DFT results

HSE06 hybrid DFT predicts that a (100) slab of tetragonal lanthanum diantimonide (P4/nmm) (13.6 Å film) (remark: doubtful: it includes the strain energy of another functional's geometry) has a surface formation energy of 0.34 J/m². PET-OMAD-S (machine-learned potential) gives Cu4Ge (I4/m) a bulk modulus B_0 of 131 GPa. DFT-LDA gives trigonal Mg2Al2S3Te2 (P-3m1) an average electron effective mass of 0.32 m0. DFT (PBEsol) predicts that the neutral selenium self-interstitial (Se(i)) in monoclinic Zn6S5Se (C2) (36-atom cell, from the pure elements) has a defect formation enthalpy ΔH_f of 2.66 eV. HISS+SOC gives a (010) slab of orthorhombic MgCdS2 (Pmc2_1) (14.1 Å film) an electron affinity of 3.61 eV. MACE-MPA-0 (machine-learned potential) predicts that a (100) slab of monoclinic Nb2WMo6 (C2/m) (6.1 Å film) has a surface formation energy of 3.14 J/m². r2SCAN meta-GGA gives orthorhombic Sc5PS4 (Immm) a length of lattice vector a of 3.702 Å, a lattice parameter b of 5.230 Å and a c of 18.50 Å. HSE06 hybrid DFT gives orthorhombic CaAg2GeF8 (Cmmm) a calculated direct gap E_g,dir of 3.840 eV. DFT (PBEsol) predicts that a vanadium-on-sulfur substitution in trigonal RbCrS2O8 (P-3) (1 in 6) has a net magnetic moment of the simulation cell (spin only) of 8 Bohr magnetons and a largest single-site spin moment (m_max) of 2.127 Bohr magnetons. mBEEF gives cubic Laves phase ZrIr2 a V/N of 16.2 Å³/atom. Measurements on ZrIr2 (Fd-3m) find a volume of 16.61 Å³/atom (diffraction). DFT (PBEsol) gives a (100) slab of tetragonal CaCu2Al2 (I4/mmm) (6.2 Å film) a surface formation energy of 1.23 J/m². N12 predicts that a (110) slab of cubic RhPtNiGa (F-43m) (6.3 Å film) has a work function of 4.64 eV. HSE06 hybrid DFT predicts that hexagonal CuZn15 (P-6m2) has a density of states within about 0.4 eV of the Fermi energy of 0.154 states/eV per atom. r2SCAN+D3(BJ)-ATM predicts that a (11-20) slab of rhombohedral indium oxide (R-3) (8.3 Å film) has an ionization potential of 6.86 eV. When In2O3 (Ia-3) is measured, the ionisation energy is 8.15 eV. PET-OMat-S (machine-learned potential) gives monoclinic Pd2Pt3Te (C2/m) a Voigt–Reuss–Hill shear modulus of 30.19 GPa, a Young's modulus (Voigt–Reuss–Hill average) of 85.55 GPa, a maximum phonon frequency at Γ (simulation cell) of 188.9 1/cm, a VRH Poisson's ratio of 0.417, an aggregate compressional wave velocity V_P of 3.720 km/s and a polycrystalline transverse sound velocity of 1.404 km/s. DFT (PBEsol) predicts that a (10-10) film of Zr3O (about 8 Å thick, with S for the outermost O) has an average nearest-neighbor distance of 2.273 Å, a geometric thickness (center to center of the outermost atoms) of 7.747 Å and a first-neighbor distance from a substitutional site to the film's host atoms of 2.467 Å.